Ba2Nb5O9 (P4/mmm): theory against experiment

Lattice constant c. In the lab it is 12.226 Å (diffraction). Calculations give 12.17 Å with GGA-PBEsol and 12.24 Å with r²SCAN.

Lattice constant a. Experiment gives 4.171 Å (diffraction). Calculations give 4.179 Å with r²SCAN and 4.151 Å with GGA-PBEsol.

Volume. In the lab it is 13.29 Å³/atom (diffraction). Calculations give 13.24 Å³/atom with r²SCAN+D3(BJ)+SOC, 13.26 Å³/atom with r²SCAN+rVV10, 13.57 Å³/atom with GGA-PBE, 13.37 Å³/atom with r²SCAN+SOC, 13.86 Å³/atom with PET-OMat-S (machine-learned potential), 13.2 Å³/atom with HSE, 13.37 Å³/atom with r²SCAN, 13.11 Å³/atom with GGA-PBEsol and 13.86 Å³/atom with SevenNet-l3i5 (machine-learned potential).